Computed values

formula & space group & case & method & remark & result & observed \\
\hline
MnSeTe & P21/c & -1.2% uniaxial strain along [001] & PET-OMat-S (machine-learned potential) & - & strain energy 1.501 meV atom⁻¹; longitudinal stress in uniaxial tension (+) or compression (−) -2.111 GPa & - \\
PtCdF$_6$ & #148 & - & HSEsol & - & calculated E$_g$ (direct) 4.134 eV & - \\
anti-Th3P4-type La$_4$Sb$_3$ & - & -2.4% [111] uniaxial strain & revTPSS & - & electronic DOS in a window of about ±0.4 eV centered on the Fermi energy 0.919 states/eV per atom & - \\
Cu2ZnSnSe4 & I-42m & +1.6% biaxial strain in the (001) plane & PET-MAD-S 1.6 (machine-learned potential) & - & volume per atom 23.5 Å³/atom & unstrained Cu2ZnSnSe4 (I-42m): volume = 22.93 Å³/atom (diffraction) \\
Sn$_3$VS$_8$ & - & sheet, biaxial strain ε$_∥$ = +1.5% & RPBE & doubtful: the cells may be in different spin or electronic states, so their differences needn't come from the stated change & WF 6.17 eV & - \\
ordered Ba$_{0.5}$Sr$_{0.5}$TiO$_3$ & #123 & +3.6% equibiaxial strain in (110) & DFT (LDA) & - & hole eff. mass (directional harmonic avg.) 1.164 m0 & - \\
InAu & #156 & - & PET-OMAD-S (machine-learned potential) & doubtful: it relaxed to a cell whose proportions differ from the given one's by over 8% & volume per atom 20.9 Å³/atom & - \\
ordered Ta$_{1.5}$Nb$_{1.5}$CN$_2$ & #8 & at a pressure of 2.5 GPa & DFT-PBEsol & - & calculated energy band gap 0.00 eV & - \\
NbKSe$_2$ & #194 & under biaxial strain of -3% in the (0001) plane, other dimensions fixed & GW (G₀W₀@PBE) & - & calculated energy band gap 1.13 eV & - \\
AlAuCaLi & #216 & - & DFT-PBEsol & - & formation energy per atom -0.41 eV atom⁻¹ & - \\
La2O3 & P6/mmm & - & PBE+D3 & doubtful: it includes the strain energy of another functional's geometry & formation energy per atom -3.11 eV atom⁻¹ & La2O3 (hexagonal, P-3m1): formation enthalpy = -428.7 kcal/mol, or -3.718 eV/atom (298.15 K) \\
Sn3SiC4 & P-43m & +2.4% biaxial strain in the (001) plane, other dimensions held & DFT-PBE & - & calculated E$_g$ (direct) 1.312 eV & - \\